{"compound": "rhombohedral cesium germanium tribromide", "method": "vdW-DF-cx", "volume [Å³ per atom]": 34.2}
{"compound": "LiFe2O2N", "space_group": "Cmc21", "method": "PBE", "volume [Å³ per atom]": 11.4}
{"compound": "tetragonal beryllium fluoride", "space_group": "P4_12_12", "method": "r²SCAN+rVV10", "volume [Å³ per atom]": 10.8, "measured": "BeF2 (P6222): volume = 12.43 Å³/atom (diffraction)"}
{"compound": "monoclinic V2Ba2Na3Se8", "space_group": "P2", "method": "r2SCAN", "volume [Å³ per atom]": 30.1}
{"compound": "tetragonal potassium ferrite", "space_group": "I-4", "method": "r²SCAN+U", "volume [Å³ per atom]": 15.9, "measured": "KFeO2 (Pbca): volume = 15.55 Å³/atom (diffraction)"}
{"compound": "rhombohedral GaOs5Hf4", "space_group": "R-3m", "method": "PBE", "volume [Å³ per atom]": 16.7}
{"compound": "ScPt5Ge", "space_group": "P4/mmm", "method": "r2SCAN", "volume [Å³ per atom]": 16.1}
{"compound": "CaVP2Se6", "space_group": "P2/c", "method": "r²SCAN+rVV10", "volume [Å³ per atom]": 24.8}
{"compound": "Pt2CdZn", "space_group": "P4/mmm", "method": "r2SCAN", "volume [Å³ per atom]": 15.7, "measured": "volume = 15.22 Å³/atom (diffraction)"}
{"compound": "V2WRu", "space_group": "Fm-3m", "method": "r2SCAN", "volume [Å³ per atom]": 13.8}
{"compound": "rhombohedral MnMgO3", "space_group": "R-3", "method": "r²SCAN+U", "volume [Å³ per atom]": 9.7}
{"compound": "hexagonal Os3Zr5", "space_group": "P6_3/mcm", "method": "r2SCAN", "volume [Å³ per atom]": 19.3}